Computed values

Task: estimate the DFT (r2SCAN) result for Ba2IrO4 (I4/mmm) (-2% biaxial strain in the (001) plane).
Answer: unit-cell edge length a 3.942 Å, lattice parameter c 13.52 Å, crystallographic density Dx 8.392 g/cm³, average nearest-neighbor distance ⟨dNN⟩ 2.213 Å, shortest bond length from O to its first coordination sphere 1.971 Å and maximum first-shell bond length around oxygen 2.085 Å
Measurements on unstrained Ba2IrO4 (K2NiF4-type layered perovskite, tetragonal, I4/mmm) find a = 4.03, c = 13.333 Å.

Task: estimate the DFT (PBEsol) result for Cu5Zn4In (P4/mmm).
Answer: lowest zone-center optical phonon frequency (negative if imaginary) 58.47 cm-1

Q: What does DFT (r2SCAN) give for InBi (indium monobismuthide) (P4/nmm)?
A: The unit-cell edge length a is 4.873 Å, the lattice parameter c is 5.310 Å, the crystallographic density Dx is 8.528 g/cm³, the average nearest-neighbor distance ⟨dNN⟩ is 3.087 Å, the shortest bond length from Bi to its first coordination sphere is 3.087 Å and the maximum first-shell bond length around bismuth is 3.087 Å.
Experimentally, it has a = 5.015, c = 4.78 Å.

Task: estimate the r2SCAN+D3(BJ) result for C₁₂H₁₂S₄ (P2₁/c) (at 2 gigapascals).
Answer: lowest zone-center optical phonon frequency (negative if imaginary) 27.08 cm-1